Simulation summary

C6H8N2O2 (No. 14) (at 2 GPa) was studied in r2SCAN+D3(BJ), where its maximum distance from N to its first-shell neighbors equals 1.367 Å and its volume strain ε_V equals -9.455 %.
Within r2SCAN+D3(BJ), AsSe (C2/c) (at 3 GPa) (remark: doubtful) is found to have an electron effective mass of 0.50 mₑ.
Na4Ta3NbO12 (Im-3m) was studied in SevenNet-0 (machine-learned potential), where its bulk modulus K equals 190 GPa.
Within PBEsol, Ca2V3O8 (No. 12) ((001) biaxial strain, ε = +0.75%) is found to have a volume per atom of 12 A^3/atom.
Ti3TaC2N2 (No. 166) was studied in PET-OMAD-S (machine-learned potential) (remark: without LO-TO splitting), where its top zone-centre optical mode equals 710 cm⁻¹.
CsKCa2Bi2 (No. 99) was studied in HSE06, where its onset energy of strong light absorption (abs. coeff. 10/μm) equals 2.416 eV, its reflectivity at 589 nm equals 25.82 %, its index of refraction at 589 nm equals 3.050, its extinction coefficient at 589 nm equals 0.210, its index of refraction at 193 nm equals 0.923 and its extinction coefficient at 193 nm equals 1.076.
Mg2HgSnSe4 (No. 25) was studied in WC, where its volume per atom equals 23 A^3/atom.
Within PBEsol, Pb4SnS5 (No. 166) is found to have a calculated bandgap energy of 0.0 eV. Experimentally, Pb0.8Sn0.2S (alloy, Pnma) has a band gap of 1.22 eV (295 K, diffuse reflectance).
Within mBJ, Mg2Cd2S2SeTe (Amm2) is found to have a hole effective mass (harmonic mean over directions) of 0.613 mₑ.
La2Li3AlGe4 (No. 115) (constrained to the La2Li3AlSn4 lattice) was studied in SCAN, where its mean density of states in a window of roughly ±0.2 eV centred on E_F equals 0.131 states/eV per atom.
Within LDA, PdAu3Ga6 (P3m1) (at 16 GPa) is found to have a calculated bandgap energy of 0.0 eV.
GaS (R-3m) (-2% biaxial strain in the (10-10) plane) was studied in r2SCAN+rVV10, where its calculated smallest direct gap equals 2.165 eV. In experiments on GaS (3-layer polytype, R-3m), the band gap is 2.55 eV (film, room-temperature photoluminescence).
Within PBEsol, Cs2TeAt6 (No. 87) (constrained to the Rb2TeAt6 lattice) is found to have a hole effective mass (harmonic mean over directions) of 3.946 mₑ.
Within PET-OMat-S (machine-learned potential), MnCr6Ga6 (No. 71) is found to have a ΔE_f of 0.1 eV/atom.
Within r²SCAN, LaPdAl (C2/m) is found to have a ΔE_f of -0.8 eV/atom.
Within HSE03, MnFe2PtPd2 (P4mm) is found to have a mean density of states in a window of roughly ±0.4 eV centred on E_F of 0.421 states/eV per atom and a highest spin moment of any atom of 4.301 Bohr magnetons.
Within PBEsol, Ca2AuO2I (No. 166) ((10-10) biaxial strain, ε = -0.75%) is found to have a median optical transition energy of 6.300 eV, an elastic strain energy of 0.880 meV/atom and a mean in-plane stress σ_∥ (positive = tensile) of -0.786 GPa.
Within PET-OMat-S (machine-learned potential), Ir4Ni5Pt (No. 38) is found to have a volume per atom of 13 A^3/atom.
Co5Fe2 (No. 12) was studied in SevenNet-0 (machine-learned potential) (remark: without LO-TO splitting), where its top zone-centre optical mode equals 211 cm⁻¹.
Within r2SCAN+D3(BJ)-ATM, C3H20N4O10 (No. 42) (at 2 GPa) (remark: doubtful) is found to have a hole effective mass (harmonic mean over directions) of 5.433 mₑ.
Within HSE06, K2HgSnS2Te2 (No. 42) is found to have a calculated smallest direct gap of 0.950 eV.
Ir3Co (No. 12) (120-degree spiral spin configuration) was studied in PBEsol, where its highest spin moment of any atom equals 0.899 Bohr magnetons and its mean density of states in a window of roughly ±0.4 eV centred on E_F equals 1.214 states/eV per atom.
Within r²SCAN, NaLa2TlS4 (No. 10) is found to have a ΔE_f of -1.9 eV/atom.
Within PET-MAD-S 1.6 (machine-learned potential), Mg2In6N (No. 225) is found to have a lowest zone-center optical phonon frequency (negative if imaginary) of -64.57 cm⁻¹.